Simulation summary

Crystal & Symmetry & Case & Method & Remark & Calculated band gap [eV] & measured \\
\hline
Li₂ZnGeO₄ (lithium zinc germanate) & Pmn2₁ & - & vdW-DF2 & - & 3.2 & - \\
RuAl₂ & Fddd & (0 0 1) surface, 4.4 Å thick film & DFT (LDA) & - & 0.0 & bulk RuAl2 (Fddd): band gap 0.3 eV (polycrystal, 95% dense, Arrhenius fit of resistivity above 500 K) \\
defect wurtzite HC₂N₃ & - & (1 1 0) surface, 3.9 Å thick film & DFT (LDA) & - & 2.7 & - \\
ScRu₄Sn₆ & I-42m & (1 0 0) surface, 10.2 Å thick film & DFT-HSE06 & - & 0.0 & - \\
Zr₂Co₂Sn & Cmmm & - & DFT-HSE06 & - & 0.0 & - \\
Ir₅CoAl₄ & P4/mmm & - & DFT-HSE06 & - & 0.0 & - \\
Ir₄Al & - & slab cut parallel to the (100) plane, approx. thickness: 9 Å, orientation: {310} (parent cubic basis), substitution: Pt for outermost Ir & DFT-PBEsol & - & 0.0 & - \\
Tl₂ZrBr₆ & C2/m & (1 1 0) surface, 11.9 Å thick film & TM & doubtful: the cells may differ in a second way, such as a distortion that only some of them made, so their differences needn't come from the stated change & 2.8 & - \\
Ba₅AgZn₄ & P4/mmm & (1 0 1) surface, 11.8 Å thick film & DFT-PBEsol & - & 0.0 & - \\
BaMgAg₂In & I-4m2 & (1 0 0) surface, 4.5 Å thick film & DFT-r2SCAN & - & 0.0 & - \\
YCo₂Ga₂ & I4/mmm & (1 0 0) surface, 8.0 Å thick film & DFT-r2SCAN & - & 0.0 & - \\
Cr₄AuGaC₂ & P-6m2 & (11-20) surface, 4.3 Å thick film & PBEsol+DMFT & - & 0.0 & - \\
Pt₃PdS₈ & R-3m & freestanding sheet, 2-layer & HSE06+D3 & - & 1.5 & - \\
Ag₂SiSe₃ & Cmc2₁ & (1 0 0) surface, 6.0 Å thick film & revTPSS & - & 1.6 & - \\
Fr₃As & P6₃/mmc & (0001) surface, 5.7 Å thick film & DFT-HSE06 & - & 0.2 & - \\
ZnInGa & - & slab cut parallel to the (001) plane, around 12 Å in thickness, indices relative to the ordered structure's axes, outermost Ga exchanged for Pb & DFT-HSE06 & - & 0.0 & - \\
TiNb₂Mo₅ & I4/mmm & - & DFT-PBEsol & - & 0.0 & - \\
ordered Al₀.₅In₁.₅Se₅ & P1 & - & DFT (LDA) & - & 1.1 & - \\
CrRh & P4/mmm & (1 1 0) surface, 11.1 Å thick film & DFT-HSE06 & - & 0.0 & - \\
Mg₂CdZnS₄ & Cm & (0 1 0) surface, 6.0 Å thick film & DFT-HSE06 & - & 3.8 & - \\
Co₃Ag & P-6m2 & (11-20) surface, 6.4 Å thick film & DFT-HSE06 & - & 0.0 & - \\
ZrOHBr & R3m & - & rev-vdW-DF2 & - & 3.3 & - \\
BaIrSbO₆ & P312 & - & DFT-HSE06 & - & 1.5 & - \\
VHf2NbC4 & C2/m & (010) surface, 6.3 Å film & DFT-HSE06 & - & 0.0 & - \\